Computed values

At the DFT-r2SCAN level, Al3PAs2 [P-3m1] shows a lattice parameter a of 3.652 angstrom, a unit cell dimension c of 9.057 angstrom, a ρ_calc of 4.155 g/cm³ and an average nearest-neighbour interatomic distance of 2.574 angstrom.

According to DFT-r2SCAN, Hf2Zr5C3N4 [R3m] (at p = 8 GPa) has a lattice parameter a of 3.237 angstrom, a unit cell dimension c of 55.50 angstrom, a ρ_calc of 8.956 g/cm³, an average nearest-neighbour interatomic distance of 2.270 angstrom, a minimum distance from Zr to its nearest neighbors of 2.264 angstrom and a longest Zr bond length in the first coordination shell of 2.339 angstrom.

According to DFT-r2SCAN, orthorhombic TiNiSi has a lattice parameter a of 6.131 angstrom, a lattice constant b of 3.643 angstrom, a unit cell dimension c of 6.970 angstrom, a ρ_calc of 5.745 g/cm³, an average nearest-neighbour interatomic distance of 2.385 angstrom and a minimum distance from Ti to its nearest neighbors of 2.574 angstrom. When TiNiSi (Pnma) is measured, a = 6.139 Å (powder, Guinier X-ray diffraction, on the paper's own axes).

According to DFT-r2SCAN, Bi2AsSeCl [I-4m2] (at p = 0.5 GPa) has a lattice parameter a of 4.582 angstrom, a unit cell dimension c of 13.18 angstrom, a ρ_calc of 7.288 g/cm³, an average nearest-neighbour interatomic distance of 2.993 angstrom, a minimum distance from Se to its nearest neighbors of 3.625 angstrom and a longest Se bond length in the first coordination shell of 4.013 angstrom.

According to DFT-r2SCAN, Sn4Se3Te [Cmmm] (under biaxial strain of +1.2% in the (010) plane) has a lattice parameter a of 8.739 angstrom, a lattice constant b of 12.20 angstrom, a unit cell dimension c of 4.370 angstrom, a ρ_calc of 5.984 g/cm³, an average nearest-neighbour interatomic distance of 3.027 angstrom and a minimum distance from Se to its nearest neighbors of 2.980 angstrom.

According to DFT-r2SCAN, W3Si4 [I4/mmm] has a lattice parameter a of 3.182 angstrom, a unit cell dimension c of 19.00 angstrom, a ρ_calc of 11.46 g/cm³ and an average nearest-neighbour interatomic distance of 2.576 angstrom.

At the DFT-r2SCAN level, Ti4CuNi [P4/mmm] (at p = 2 GPa) shows a lattice parameter a of 2.950 angstrom, a unit cell dimension c of 10.09 angstrom, a ρ_calc of 5.934 g/cm³, an average nearest-neighbour interatomic distance of 2.632 angstrom, a minimum distance from Ni to its nearest neighbors of 2.588 angstrom and a longest Ni bond length in the first coordination shell of 2.588 angstrom.

According to DFT-r2SCAN, Sr2Ni2SnSi3 [Cm] (uniaxial [100] strain of +0.75%) has a lattice parameter a of 8.897 angstrom, a lattice constant b of 8.330 angstrom, a unit cell dimension c of 8.841 angstrom, a ρ_calc of 5.190 g/cm³, an average nearest-neighbour interatomic distance of 2.571 angstrom and a minimum distance from Sr to its nearest neighbors of 3.143 angstrom.

At the DFT-PBEsol level, FePd3 [I4/mmm] shows a lattice parameter a of 3.831 angstrom, a unit cell dimension c of 7.614 angstrom, a ρ_calc of 11.15 g/cm³ and an average nearest-neighbour interatomic distance of 2.701 angstrom.

At the DFT-r2SCAN level, Ti3Pt2NiSi3 [Imm2] shows a lattice parameter a of 4.071 angstrom, a lattice constant b of 12.21 angstrom, a unit cell dimension c of 5.790 angstrom, a ρ_calc of 7.806 g/cm³ and an average nearest-neighbour interatomic distance of 2.449 angstrom.

According to DFT-r2SCAN, Ti7Ga2O6 [C2/m] has a lattice parameter a of 17.25 angstrom, a lattice constant b of 2.962 angstrom, a unit cell dimension c of 7.216 angstrom, a ρ_calc of 5.343 g/cm³, an average nearest-neighbour interatomic distance of 2.071 angstrom and a cell angle beta (conventional cell) of 105.8 °.

According to DFT-r2SCAN, V2W4C3N3 [P3m1] has a lattice parameter a of 2.864 angstrom, a unit cell dimension c of 16.66 angstrom, a ρ_calc of 12.85 g/cm³ and an average nearest-neighbour interatomic distance of 2.140 angstrom.

According to DFT-PBEsol, Cu2InGaSe4 [I-4] has a lattice parameter a of 5.615 angstrom, a unit cell dimension c of 12.28 angstrom, a ρ_calc of 5.383 g/cm³ and an average nearest-neighbour interatomic distance of 2.328 angstrom.

According to DFT-r2SCAN, MgGa2SnO6 [R3] has a lattice parameter a of 5.126 angstrom, a unit cell dimension c of 13.77 angstrom, a ρ_calc of 6.017 g/cm³ and an average nearest-neighbour interatomic distance of 1.954 angstrom.

At the DFT-r2SCAN level, CaAg2Se2 [P-3m1] shows a lattice parameter a of 4.336 angstrom, a unit cell dimension c of 7.122 angstrom, a ρ_calc of 5.925 g/cm³ and an average nearest-neighbour interatomic distance of 2.795 angstrom.

At the r2SCAN+D3(BJ) level, montroydite (HgO) [Pnma] shows a lattice parameter a of 6.687 angstrom, a lattice constant b of 5.492 angstrom, a unit cell dimension c of 3.535 angstrom, a ρ_calc of 11.09 g/cm³, an average nearest-neighbour interatomic distance of 2.057 angstrom and a minimum distance from O to its nearest neighbors of 2.057 angstrom. In experiments on it, a = 6.612, b = 5.52, c = 3.521 Å (on the paper's own axes) and the density is 11.14 g/cm³ (298 K).

According to DFT-r2SCAN, calcite-type InBO3 (uniaxial [1-100] strain of -2%) has a lattice parameter a of 4.785 angstrom, a unit cell dimension c of 15.64 angstrom, a ρ_calc of 5.504 g/cm³, an average nearest-neighbour interatomic distance of 1.532 angstrom, a minimum distance from In to its nearest neighbors of 2.157 angstrom and a longest In bond length in the first coordination shell of 2.181 angstrom. In the lab, unstrained InBO3 (G0_1 (calcite type), R-3c) shows a = 4.78, c = 15.49 Å.

At the DFT-r2SCAN level, Ba2OsP2 [I4/mmm] (at p = 3 GPa) shows a lattice parameter a of 4.515 angstrom, a unit cell dimension c of 14.22 angstrom, a ρ_calc of 6.037 g/cm³, an average nearest-neighbour interatomic distance of 2.586 angstrom, a minimum distance from Os to its nearest neighbors of 2.198 angstrom and a longest Os bond length in the first coordination shell of 2.198 angstrom.

At the DFT-r2SCAN level, Ta16Cu2Au2AlGa3 [I422] (at p = 3 GPa) shows a lattice parameter a of 8.912 angstrom, a unit cell dimension c of 10.12 angstrom, a ρ_calc of 15.09 g/cm³, an average nearest-neighbour interatomic distance of 2.601 angstrom, a minimum distance from Al to its nearest neighbors of 2.505 angstrom and a longest Al bond length in the first coordination shell of 2.683 angstrom.

At the DFT-HSE06 level, Rb4CuAu3O8 [Cm] (at p = 0.5 GPa) shows a lattice parameter a of 9.435 angstrom, a lattice constant b of 11.73 angstrom, a unit cell dimension c of 6.549 angstrom, a ρ_calc of 5.523 g/cm³, an average nearest-neighbour interatomic distance of 2.141 angstrom and a minimum distance from Rb to its nearest neighbors of 2.783 angstrom.

According to DFT-r2SCAN, Ti3AuIn2 [P4/mmm] has a lattice parameter a of 2.979 angstrom, a unit cell dimension c of 12.33 angstrom, a ρ_calc of 8.652 g/cm³, an average nearest-neighbour interatomic distance of 2.906 angstrom, a minimum distance from In to its nearest neighbors of 2.979 angstrom and a longest In bond length in the first coordination shell of 3.000 angstrom.

At the DFT-PBEsol level, Ni3Co3Ga2 [Pmmm] (under biaxial strain of +1.2% in the (001) plane) shows a lattice parameter a of 3.502 angstrom, a lattice constant b of 3.655 angstrom, a unit cell dimension c of 6.955 angstrom, a ρ_calc of 9.183 g/cm³, an average nearest-neighbour interatomic distance of 2.457 angstrom and a minimum distance from Ga to its nearest neighbors of 2.458 angstrom.

At the DFT-r2SCAN level, Zr10CrW [P-1] (under biaxial strain of +0.8% in the (001) plane) shows a lattice parameter a of 5.835 angstrom, a lattice constant b of 6.840 angstrom, a unit cell dimension c of 7.659 angstrom, a ρ_calc of 7.316 g/cm³, an average nearest-neighbour interatomic distance of 2.843 angstrom and a minimum distance from Zr to its nearest neighbors of 2.729 angstrom.

At the DFT-HSE06 level, Cd4SSe2Te [Amm2] shows a lattice parameter a of 4.373 angstrom, a lattice constant b of 8.759 angstrom, a unit cell dimension c of 12.37 angstrom, a ρ_calc of 5.379 g/cm³, an average nearest-neighbour interatomic distance of 2.630 angstrom and a minimum distance from Se to its nearest neighbors of 2.635 angstrom.